Calculated properties

* cubic KCdF3 (Pm-3m), at 6 GPa: r2SCAN cell parameter a 4.276 Å, crystallographic density D$_x$ 4.429 g/cm^3, mean nearest-neighbour (NN) spacing 2.315 Å, minimum first-shell distance around K 3.024 Å, maximum distance from K to its first-shell neighbors 3.024 Å, volumetric strain -7.322 %
* SrAg$_2$Ga (R$\bar{3}$m): r2SCAN density of electronic states g(E) within roughly 0.2 eV on either side of the Fermi level 0.458 states/eV per atom, mean Fermi velocity ⟨v$_F$⟩ 7.297 10⁵ m/s
* ordered Sn$_{0.1}$Si$_{0.4}$Ge$_{0.5}$ (Cm), uniaxially strained by +2.4% along [001]: PBE+rVV10L (remark: doubtful: the gap is so narrow that the bands may be inverted) direction-averaged hole mass m$_h$ (harmonic mean) 0.100 m0
* TlAuP$_2$ (R3m): PBE+D4 calculated VBM–CBM gap 0.0 eV
* Ge2SbAlTe5 (P3m1): rev-vdW-DF2 crystallographic density D$_x$ 6.052 g/cm^3, mean nearest-neighbour (NN) spacing 2.911 Å, cell parameter a 4.185 Å, length of lattice vector c 16.86 Å, Al-site bond length averaged over the 6 nearest neighbours 2.878 Å
* WV$_3$SeTe$_7$ (Pm), using the WMo$_3$SeTe$_7$ cell parameters: optB88-vdW density of electronic states g(E) within roughly 0.4 eV on either side of the Fermi level 0.754 states/eV per atom
* PbSe (lead selenide) (Fm$\bar{3}$m), using the SnSe cell parameters: r2SCAN calculated E$_g$^dir 0.383 eV; vs experimental value: unstrained PbSe (rocksalt, Fm-3m): smallest direct gap = 0.29 eV (300 K, direct)
* LiAuB2C2 (P-3m1): r2SCAN density of electronic states g(E) within roughly 0.2 eV on either side of the Fermi level 0.243 states/eV per atom, C$_{11}$ 438.6 GPa, C$_{12}$ 197.9 GPa, C$_{13}$ 8.08 GPa, C$_{33}$ 35.27 GPa, C$_{44}$ -2.49 GPa
* ordered Mg$_{0.4}$Zn$_{0.6}$O (Cm), (001) in-plane biaxial strain of -2.4%: r2SCAN conduction-band effective mass 0.28 m0
* Ru (ruthenium) (Im$\bar{3}$m): PBEsol volume 14 Å3/atom; vs experimental value: Ru (P63/mmc): volume = 13.57 Å³/atom (diffraction)
* InScNP (P3m1), (0001) in-plane biaxial strain of +1.5%: PBE (remark: doubtful) static dielectric constant κ 16
* ordered Ga$_{0.5}$Al$_{0.5}$N (P$\bar{6}$m2): PBEsol (remark: without LO-TO splitting) ω$_{max}$(Γ) 671 1/cm
* FeCl2, sheet, on the lattice of MgCl2: PBEsol net magnetic moment μ 1.3 Bohr magnetons per atom
* CoNi3CuAl5 (P4mm): SevenNet-0 (machine-learned potential) C$_{44}$ 47.86 GPa, Voigt-Reuss-Hill Poisson ratio ν$_{VRH}$ 0.389, longitudinal wave velocity of the polycrystalline aggregate 5.756 km s⁻¹, speed of sound (shear waves, polycrystal) 2.453 km s⁻¹, elastic-constant Debye temperature T$_D$ 357.9 K
* ScB3N4 (C2/m): rev-vdW-DF2 volume 9 Å3/atom
* CuCrO$_2$ (cuprous chromite) (C2/m): HSE06 calculated VBM–CBM gap 3.2 eV; vs experimental value: CuCrO2 (R-3m): band gap = 3.2 eV
* HfIr$_2$ (Fd$\bar{3}$m): optB88-vdW softest optical mode frequency at q = 0 (negative if unstable) -94.51 1/cm
* Fe$_2$CuNi$_5$ (Pmmm): PBE calculated VBM–CBM gap 0.0 eV
* In6P5N (P31m): MACE-MPA-0 (machine-learned potential) bulk modulus K 71 GPa
* A-type yttria, at p = 5 GPa: PBE0 calculated VBM–CBM gap 6.5 eV; vs experimental value: Y2O3 (cubic, Ia-3) at ambient pressure: band gap = 5.6 eV
* TiSe$_2$ (titanium diselenide), freestanding sheet: LDA WF 5.6 eV
* FeCoPtNi (Pmmm), uniaxially strained by +1% along [010]: PBEsol cell parameter a 3.569 Å, cell length b 3.643 Å, length of lattice vector c 3.674 Å, crystallographic density D$_x$ 12.81 g/cm^3, mean nearest-neighbour (NN) spacing 2.550 Å, minimum first-shell distance around Co 2.550 Å
* Ge$_3$N$_4$ (germanium nitride) (I$\bar{4}$3d): r2SCAN calculated VBM–CBM gap 2.1 eV
* MoGeSi (I4mm), (001) in-plane biaxial strain of -3%: PBEsol cell parameter a 3.148 Å, length of lattice vector c 8.135 Å, crystallographic density D$_x$ 8.100 g/cm^3, mean nearest-neighbour (NN) spacing 2.584 Å, minimum first-shell distance around Si 2.567 Å, maximum distance from Si to its first-shell neighbors 2.789 Å
* Cu$_3$Sn (Pm$\bar{3}$m): PBEsol volume 14 Å3/atom; vs experimental value: Cu3Sn (Cmcm): volume = 14.27 Å³/atom (293 K, diffraction)
* LiZn$_2$Pt (Fm$\bar{3}$m): PBEsol volume 14 Å3/atom
* Sr$_2$CdAlBi$_4$ (I$\bar{4}$m2), (001) in-plane biaxial strain of -1.5%: PBE calculated VBM–CBM gap 0.0 eV
* BaPbF$_2$Cl$_2$ (R$\bar{3}$m): PBE crystallographic density D$_x$ 4.655 g/cm^3, mean nearest-neighbour (NN) spacing 2.843 Å, cell parameter a 4.441 Å, length of lattice vector c 28.41 Å, Pb-site bond length averaged over the 6 nearest neighbours 2.677 Å
* CdInScO4 (R3m): PBEsol ΔE$_f$ -2.1 eV atom⁻¹
* KYF$_4$ (potassium yttrium tetrafluoride) (R$\bar{3}$m): SevenNet-0 (machine-learned potential) bulk modulus K 51 GPa
* rock-salt zinc oxide: GW (G0W0@LDA) calculated VBM–CBM gap 2.3 eV; vs experimental value: ZnO (P63mc): band gap = 3.37 eV (300 K)
* HgSnSe$_3$ (P3m1), +3.6% [11$\bar{2}$0] uniaxial strain, lateral dimensions fixed: PBE+D3(BJ) density of electronic states g(E) within roughly 0.2 eV on either side of the Fermi level 0.488 states/eV per atom, strain energy E$_s$ 6.156 meV per atom, uniaxial tensile stress (negative in compression) 2.128 GPa